Calculated properties

monoclinic In3AlS4Se2 (space group Cm) by TASK (remark: doubtful) → directionally averaged hole effective mass (harmonic mean) 1.191 m_e
half-Heusler NiTiSb by LDA → mean atomic volume 16.4 Å³/atom; vs lab value: volume 16.87 Å³/atom (diffraction)